Calculations on Ti₂PdZn [P4mm] with PBE yield a calculated electronic band gap of 0.00 eV.

Calculations on a free-standing 2D crystal of 1T-hafnium diselenide (2 layers) with LDA yield a calculated electronic band gap of 0.23 eV. Experimentally, bulk HfSe2 (P-3m1) has a band gap of 1.24 eV (300 K, transmittance and thermoreflectance).

With PBE+rVV10L, we obtain for yttrium nickel borocarbide(100) [I4/mmm] (7.1 Å film) a calculated electronic band gap of 0.00 eV. In experiments on bulk YNi2B2C (I4/mmm), the band gap is 0 eV (a metal, no gap).

Calculations on InAlO₃ [R32] with GW (G0W0@PBEsol) yield a calculated electronic band gap of 4.28 eV.